Simulation summary

compound & symmetry & case & theory & result & expt. \\
\hline
Al₄Rh₂O₉ & P3̄c1, #165 & temperature: 300 & DFT-HSE06 & BTE-calculated κ_latt in the direction of easiest heat flow at 300 K (DFT-HSE06) 26.84 W/m·K; isotropic average of κl at 300 K in the absence of isotopic disorder (HSE06 Boltzmann transport calculation) 26.56 W/m·K; four-phonon scattering fraction for heat-carrying phonons at 300 K (BTE, HSE06) 1.4 %; κ-weighted median phonon MFP (HSE06, BTE, 300 K) 123.2 nm; HSE06 lattice thermal conductivity in the a direction at 300 K from the phonon BTE 26.84 W/m·K; lattice thermal conductivity along the b axis at 300 K from the Boltzmann transport equation with HSE06 26.84 W/m·K & - \\
WO₃ & P2₁/c, #14 & temperature: 900, bands: hse06, carriers: electrons, doping: 19 & perturbation theory (r2SCAN+U) & AMSET input high-frequency relative permittivity 5.3 & - \\
SnS & Pnma & - & HSE06+D3 & V/N 23 Å^3/atom & volume = 24.54 Å³/atom (diffraction) \\
brannerite-type ZnV₂O₆ & - & - & r2SCAN+U & V/N 11 Å^3/atom & ZnV2O6 (C2): volume = 11.07 Å³/atom (diffraction) \\